monoclinic ordered Ge₀.₇₅Si₀.₂₅ in Cm, +2.25% shear, axes [001] and [010] / GFN1-xTB (tight binding) (remark: doubtful: the gap is so narrow that the bands may be crossed or inverted) / calculated energy gap: 0.13 eV
PbSi6C5Ge2 in R3m / r²SCAN+rVV10 / calculated energy gap: 0.00 eV
scrutinyite-type stannic oxide / PBEsol0 / calculated energy gap: 3.27 eV; vs experiment: SnO2 (Pbcn): band gap 3.74 eV (film, optical transmission)
beta-germanium(IV) nitride in P6₃/m, uniaxial [0001] strain of +2.4%, laterally clamped / HSE06@PBE / calculated energy gap: 2.99 eV
trigonal Ge₂BiAsTe₅ in P3m1, P3m1 configuration, 40% heteroatomic pairs / HSEsol / calculated energy gap: 0.35 eV
monoclinic manganese(II) pyrophosphate in P2₁/c, (001) biaxial strain, ε = -1.6% / HSE06 (remark: not the ground state) / calculated energy gap: 4.63 eV
cubic Y2O3 in Ia-3, -1.2% biaxial strain in the (001) plane / r2SCAN / calculated energy gap: 4.70 eV; vs experiment: unstrained Y2O3 (bixbyite, Ia-3): band gap 5.5 eV
trigonal ordered W₀.₅Mo₀.₅Se₂ in P-3m1, P = 1.5 GPa / HSE06@PBE / calculated energy gap: 1.19 eV; vs experiment: W0.5Mo0.5Se2 (monolayer, P63/mmc): optical gap 1.65 eV (monolayer, 12 K, photoluminescence)
cubic SrSnSe₂ in Fd-3m / PBE0@PBE / calculated energy gap: 2.70 eV
monoclinic WSSe in Pm, (001) biaxial strain, ε = -2.4% / HSE06@PBE / calculated energy gap: 1.37 eV; vs experiment: WSSe (P3m1): optical gap 1.84 eV (film, 1 layer, photoluminescence band centre)
HfO2 in P42/nmc / GW (G₀W₀@PBE) / calculated energy gap: 6.15 eV; vs experiment: HfO2 (monoclinic, P21/c): band gap 5.8 eV
tetragonal Mg₂Co₃Pt₃C₂ in P-4m2 / SCAN / calculated energy gap: 0.00 eV
orthorhombic lithium metasilicate in Cmc2₁ / HSE06@PBE / calculated energy gap: 7.33 eV
Ga3ScAl2N6 in P31m / GW (G₀W₀@PBE) / calculated energy gap: 3.94 eV
orthorhombic SnPbSi₂Ge₄ in Fmm2, (001) in-plane biaxial strain of -4.5%, no out-of-plane cell relaxation / PBEsol / calculated energy gap: 0.00 eV
PbCdS2 in P4/mmm / r²SCAN+rVV10 / calculated energy gap: 0.00 eV
monoclinic ordered TiSi₀.₇₅Ge₀.₂₅ in P2/m, ε_[001] = -0.8%, uniaxial / PBE / calculated energy gap: 0.00 eV
rhombohedral ordered Ge₀.₆₂₅Si₀.₃₇₅ in R3m, uniaxial [0001] strain of +2.25%, laterally clamped / LDA / calculated energy gap: 0.36 eV
trigonal SrMg₂P₂ in P-3m1 / GW (G₀W₀@PBE) / calculated energy gap: 2.34 eV
Cd2SeTe in R3m / PBE0 / calculated energy gap: 1.66 eV
orthorhombic ordered MoS₁.₅Se₀.₅ in Pmm2 / r²SCAN+rVV10 / calculated energy gap: 0.83 eV; vs experiment: MoS1.5Se0.5 (alloy, P63/mmc): optical gap 1.79 eV (1 layer, photoluminescence)
CdZnS2 in P3m1 / HSE06@PBE / calculated energy gap: 2.45 eV
orthorhombic RuNiSi₂ in Pmn2₁ / LDA / calculated energy gap: 0.00 eV
trigonal GaYN₂ in P3m1 / r2SCAN / calculated energy gap: 1.18 eV
hexagonal Pd₈Pb₃Si in P-6m2 / WC / calculated energy gap: 0.00 eV
monoclinic SnPbCd₂Zn₄Te₈ in Pm, (010) biaxial strain, ε = +1.2% / HSE06@PBE / calculated energy gap: 1.35 eV
tetragonal Ni₆GaSi in P4/mmm, ε_[110] = +1%, uniaxial / LDA / calculated energy gap: 0.00 eV
orthorhombic Co₃Ag in Pmmm, (001) in-plane biaxial strain of +3%, no out-of-plane cell relaxation / PBEsol / calculated energy gap: 0.00 eV
rhombohedral copper antimony disulfide in R3m, P = 8 GPa / TPSS / calculated energy gap: 0.00 eV; vs experiment: CuSbS2 (Pnma) at ambient pressure: band gap 1.5 eV
orthorhombic GeSc₂SeTe₃ in Imm2, ε_[010] = -3%, uniaxial / PBEsol / calculated energy gap: 0.00 eV
hexagonal Hf₅ZrN₆ in P-62m / r²SCAN+SOC / calculated energy gap: 0.00 eV
demicheleite-(Cl) (bismuth sulfide chloride), ε_[001] = +1.5%, uniaxial / optB88-vdW / calculated energy gap: 1.78 eV; vs experiment: unstrained BiSCl (SbSI type, Pnma): band gap 1.89 eV